First-principles data

When YNbP2 (R-3m) is calculated with PET-MAD-S 1.6 (machine-learned potential), the shear modulus (Hill average) is 59.86 GPa, the Young's modulus (Hill average) is 154.1 GPa, the elastic constant C11 is 201.7 GPa, the elastic constant C12 is 66.02 GPa, the elastic constant C13 is 96.55 GPa and the elastic constant C33 is 166.0 GPa.
We ran PET-OMAD-S (machine-learned potential) on ordered Ga0.5Al0.5As0.5Sb0.5 (#156) (under 6 GPa) and found that its volume is 23.5 Å³/atom.
We ran r2SCAN on SrBi2ZrO6 (R3) (at 6 GPa) and found that its lattice constant a is 5.967 Å, its lattice constant c is 14.36 Å, its density is 7.795 g/cm³, its mean distance to the nearest neighbour is 2.168 Å, its shortest distance from O to its first shell of neighbours is 2.046 Å and its longest distance from O to its first shell of neighbours is 2.377 Å.
When chalcopyrite MgSiN2 ((001) plane strained biaxially by +3%) is calculated with HSE06, the computed band gap is 4.89 eV. In experiments on unstrained MgSiN2 (wurtzite-type superstructure, orthorhombic, Pna21), the band gap is 5.6 eV (powder, X-ray absorption and emission spectroscopy).
We ran PET-OMAD-S (machine-learned potential) on ordered Cd0.5Hg0.5Se0.5Te0.5 (#160) and found that its volume is 31.4 Å³/atom.
When GaAl2N3 (#44) (+1.5% [001] uniaxial strain) is calculated with PBEsol, the lowest optical phonon at the zone centre (negative if imaginary) is 207.5 cm⁻¹, the mean electronic relative permittivity is 5.000 and the long-wavelength refractive index (mean over directions) is 2.236. Experiment gives GaAl2N3 (alloy, P63mc) a refractive index of 2.211 (film, along c, prism coupling at 632.8 nm).
We ran r2SCAN on FePdCu2 (#99) (+1% [100] uniaxial strain) and found that its lattice constant c is 6.988 Å, its density is 9.495 g/cm³, its mean distance to the nearest neighbour is 2.544 Å, its shortest distance from Fe to its first shell of neighbours is 2.560 Å, its longest distance from Fe to its first shell of neighbours is 2.703 Å and its mean transverse strain is -0.374 %.
When Mg4Cu4Sn3Sb (P-43m) is calculated with PBEsol, the density is 5.918 g/cm³, the mean distance to the nearest neighbour is 2.662 Å, the lattice constant a is 6.151 Å, the mean distance from Sn to its 4 nearest neighbours is 2.665 Å and the mean distance from Sb to its 4 nearest neighbours is 2.660 Å.
We ran r2SCAN on Ir5Si (#65) and found that its density of states within about 0.2 eV of the Fermi level is 0.780 states/eV per atom, its shear modulus (Hill average) is 144.4 GPa, its Young's modulus (Hill average) is 380.0 GPa, its Poisson's ratio (Hill average) is 0.316, its longitudinal speed of sound in a polycrystal is 5.214 km/s and its transverse speed of sound in a polycrystal is 2.707 km/s.
When In2ScAlO6 (R-3) is calculated with PBEsol, the elastic Debye temperature is 571.1 K.
We ran PBEsol on MgZnO2 (P3m1) (+3% uniaxial strain along [0001]) and found that its volume is 12.0 Å³/atom.
We ran SevenNet-0 (machine-learned potential) on SnPbCd2SeTe3 (#6) and found that its volume is 35.1 Å³/atom.
When ReOs7 (P-6m2) is calculated with WC (remark: doubtful: it includes the strain energy of another functional's geometry), the energy of mixing from Re and Os in the P63/mmc structure is -42.26 meV/atom.
When cubic perovskite BaNbO3 (Pm-3m) (at 15 GPa) is calculated with PBEsol, the Poisson's ratio (Hill average) is 0.303, the longitudinal speed of sound in a polycrystal is 7.463 km/s, the transverse speed of sound in a polycrystal is 3.967 km/s and the elastic Debye temperature is 566.1 K.
We ran r2SCAN on W3Te5O (#8) and found that its hole mass (harmonic mean over directions) is 0.931 m_e.
When HfSc2Ru3 (#123) is calculated with optB88-vdW, the density of states within about 0.2 eV of the Fermi level is 0.568 states/eV per atom.
We ran HSE06+BSE on AgH3N3C3O3Cl (R3m) and found that its binding energy of the lowest direct exciton is 2.397 eV, its energy of the lowest bright exciton is 3.529 eV and its refractive index at 589 nm with excitons is 1.855.
When ordered Al0.5Ga0.5AsO4 (#119) is calculated with r2SCAN, the hole mass (harmonic mean over directions) is 1.739 m_e and the highest zone-centre vibration of the computed cell is 943.1 cm⁻¹.
We ran LDA on ordered Rb0.5K0.5AuSe (#164) and found that its formation energy is -0.64 eV/atom.
When Ti3P (#223) is calculated with PBEsol, the density of states within about 0.2 eV of the Fermi level is 1.405 states/eV per atom.
We ran PBEsol on La2Pd2GeAs (#187) and found that its density of states within about 0.2 eV of the Fermi level is 0.588 states/eV per atom, its shear modulus (Hill average) is 35.09 GPa, its Young's modulus (Hill average) is 94.00 GPa, its elastic constant C11 is 172.3 GPa, its elastic constant C12 is 105.6 GPa and its elastic constant C13 is 66.85 GPa.
When D03 Mg3Y (#225) is calculated with LDA, the volume is 22.9 Å³/atom.
We ran PET-MAD-S 1.6 (machine-learned potential) on Si2CN4 (#41) (-2.4% [100] uniaxial strain) and found that its volume is 12.9 Å³/atom.
When LaAgMgCd4 (P4/mmm) is calculated with PBEsol (remark: without LO-TO splitting), the highest zone-center phonon frequency is 192 cm-1.